Calculations on monoclinic PtPdIn (C2/m, monoclinic) with r2SCAN+SOC yield a volume of 16.6 Å^3/atom. With GGA-PBEsol, we obtain for rhombohedral MgMn3AuSn (R3m, rhombohedral) (remark: not the ground state; doubtful) a volume of 14.7 Å^3/atom. Calculations on Na2PbSnCl6 (R3) with PET-OMAD-S (machine-learned potential) yield a volume of 28.1 Å^3/atom. With optB88-vdW, we obtain for Y3CoAl3Sn2 (P-62m) a volume of 21.5 Å^3/atom. With HSE, we obtain for triclinic Na2YAuI5Br (P1, triclinic) a volume of 38.7 Å^3/atom. With GGA-PBEsol, we obtain for tetragonal La4Ru4Si3Ge (I4mm, tetragonal) (at a pressure of 1 GPa) a volume of 20.7 Å^3/atom. When YZn (Pm-3m) is measured, the volume is 22.90 Å³/atom (diffraction). With r²SCAN, we obtain for CsCl-type YZn a volume of 22.6 Å^3/atom. With r²SCAN, we obtain for cubic Zn3CdS4 (P-43m, cubic) a volume of 20.9 Å^3/atom. Calculations on Cu3Au-type PtNi3 ((110) biaxial strain, ε = -2%) with PET-OMat-S (machine-learned potential) yield a volume of 11.8 Å^3/atom. In the lab, unstrained Zr2CS (P63/mmc) shows a volume of 15.12 Å³/atom (diffraction). Calculations on Zr2CS MAX phase (P6_3/mmc, hexagonal) ((10-10) biaxial strain, ε = +3%) with PET-OMat-S (machine-learned potential) yield a volume of 16.2 Å^3/atom. Calculations on monoclinic SrMgZnAgSi2 (Cm, monoclinic) with GGA-PBEsol yield a volume of 19.8 Å^3/atom. With GFN1-xTB (tight binding), we obtain for orthorhombic GeC (Imm2, orthorhombic) a volume of 12.8 Å^3/atom. Experiment gives Si3N4 (P63/m) a volume of 10.40 Å³/atom (295 K, diffraction). With DFT-LDA, we obtain for β-Si3N4 a volume of 10.3 Å^3/atom. Calculations on orthorhombic SnH3Cl (Cmc2_1, orthorhombic) (at a pressure of 4 GPa) with r2SCAN+D3(BJ) yield a volume of 14.4 Å^3/atom. Calculations on tetragonal Be4CdS5 (I-4m2, tetragonal) with PET-OMAD-S (machine-learned potential) yield a volume of 15.9 Å^3/atom. With r2SCAN+SOC, we obtain for tetragonal Ag2Cu (P4/mmm, tetragonal) a volume of 15.3 Å^3/atom. Calculations on triclinic ZnCdSn2P3As (P1, triclinic) ((001) biaxial strain, ε = -1%) with MACE-MPA-0 (machine-learned potential) yield a volume of 25.2 Å^3/atom. Calculations on Ba2LuPO6 (Fm-3m) with HSE yield a volume of 12.5 Å^3/atom. With r²SCAN, we obtain for tetragonal TaMo2 (P4/mmm, tetragonal) a volume of 16.3 Å^3/atom. With GGA-PBEsol, we obtain for tetragonal In2B2AsSb3 (P-4m2, tetragonal) a volume of 23.9 Å^3/atom. With r²SCAN, we obtain for triclinic CuAuCdGeS3Te (P1, triclinic) a volume of 23.2 Å^3/atom. In the lab, TiO2 (I41/amd) shows a volume of 12.01 Å³/atom (diffraction). Calculations on anatase TiO2 (I4_1/amd, tetragonal) with r2SCAN+D3(BJ)-ATM yield a volume of 11.3 Å^3/atom. Calculations on antiperovskite La3AlN (Pm-3m) with vdW-DF-cx yield a volume of 26.1 Å^3/atom. Calculations on monoclinic V4CrFe3 (C2, monoclinic) with r²SCAN yield a volume of 11.7 Å^3/atom. Calculations on trigonal InGaSSe (P3m1, trigonal) ((0001) biaxial strain, ε = -0.75%) with rev-vdW-DF2 yield a volume of 25.4 Å^3/atom. With SevenNet-l3i5 (machine-learned potential), we obtain for rhombohedral Ba3La4O9 (R3, rhombohedral) a volume of 20.1 Å^3/atom. With PET-OMAD-S (machine-learned potential), we obtain for trigonal YScAlN3 (P3m1, trigonal) (under uniaxial strain of -0.8% in the [1-100] direction) a volume of 11.2 Å^3/atom. With r²SCAN, we obtain for rhombohedral K2BrI (R-3m, rhombohedral) a volume of 40.2 Å^3/atom. With SCAN+rVV10, we obtain for Sr2CuO4 (I4/mmm) (at 4 GPa) a volume of 12.5 Å^3/atom. Calculations on orthorhombic BaPtO3 (Cmcm, orthorhombic) with DFT-LDA yield a volume of 13.1 Å^3/atom. Calculations on tetragonal V4MoAl (P4/mmm, tetragonal) (at a pressure of 4 GPa) with GGA-PBEsol yield a volume of 13.4 Å^3/atom. With PET-OMat-S (machine-learned potential), we obtain for trigonal Pt9Al2Sn (P-3m1, trigonal) a volume of 15.6 Å^3/atom.